Measurements on Ba3SiO5 (I4/mcm) find a volume of 16.62 Å³/atom (diffraction). HSE predicts that tribarium silicate (Ba3SiO5) in I4/mcm has a volume of 16.6 Å³ per atom. MACE-MPA-0 (machine-learned potential) predicts that Ba4ZnAg2Al in Pmm2 (Pmm2 site ordering, fraction of unlike pairs = 0%) has a volume of 37.0 Å³ per atom. r²SCAN predicts that Ir3Si2 in P-3m1 (-1% biaxial strain in the (0001) plane) has a volume of 14.1 Å³ per atom. TPSS gives CrIr3 in Pm-3m (+1.5% uniaxial strain along [111]) a volume of 13.9 Å³ per atom. GGA-PBEsol gives VAl4 in Im-3m a volume of 19.6 Å³ per atom. GGA-PBEsol predicts that In5P4Sb in I-4m2 (+0.75% uniaxial strain along [001]) has a volume of 27.2 Å³ per atom. GGA-PBEsol gives SrPbCo4C4 in I422 a volume of 15.4 Å³ per atom. r²SCAN+SOC gives YGe2 in I4_1/amd a volume of 21.6 Å³ per atom. GGA-PBEsol gives γ-Nb4N3 a volume of 11.6 Å³ per atom. HSE06+D3(BJ) predicts that C2H6Cd in P21/c has a volume of 10.5 Å³ per atom. EAM (force field) gives Ta5Pd2 in I4/mmm (+2.4% uniaxial strain along [100]) a volume of 17.6 Å³ per atom. GGA-PBEsol predicts that ordered SrTe0.5Se0.5 in P4/mmm has a volume of 29.7 Å³ per atom. When NiS2 (Pa-3) is measured, the volume is 15.32 Å³/atom (295 K, diffraction). GGA-PBEsol predicts that nickel disulfide (NiS2) in Pnnm has a volume of 14.4 Å³ per atom. vdW-DF2 predicts that copper niobium selenide (Cu3NbSe4) in I-42m has a volume of 24.7 Å³ per atom. LDA gives KBiNb2O6 in I-42m a volume of 12.6 Å³ per atom. r²SCAN predicts that double perovskite La2NiPtO6 (magnetic ordering: ferromagnetic) has a volume of 12.5 Å³ per atom. HSE predicts that VZnGa in P6_3/mmc (at p = 3 GPa) (remark: doubtful) has a volume of 14.6 Å³ per atom. r²SCAN predicts that PtNi2CuTi4 in P4mm has a volume of 14.1 Å³ per atom. r²SCAN+D3(BJ) predicts that RuCl2F6 in R-3 (remark: doubtful) has a volume of 16.0 Å³ per atom. r²SCAN predicts that ZrPd5Ga in P4/mmm (+1% strain applied along the [001] axis) has a volume of 16.1 Å³ per atom. As measured, IrS2 (Pnma) has a volume of 16.54 Å³/atom (diffraction). SCAN gives IrS2 in P42/mnm a volume of 17.2 Å³ per atom. r²SCAN gives ordered Ti1.5Zr0.5BiP in P3m1 (P3m1 site ordering, fraction of unlike pairs = 27%) a volume of 19.6 Å³ per atom. GGA-PBEsol gives ordered Mg0.4Cd0.6S0.4Te0.6 in R3m a volume of 29.7 Å³ per atom. SevenNet-l3i5 (machine-learned potential) predicts that ordered GeSe0.25S0.25Te0.5 in I-4 has a volume of 27.3 Å³ per atom.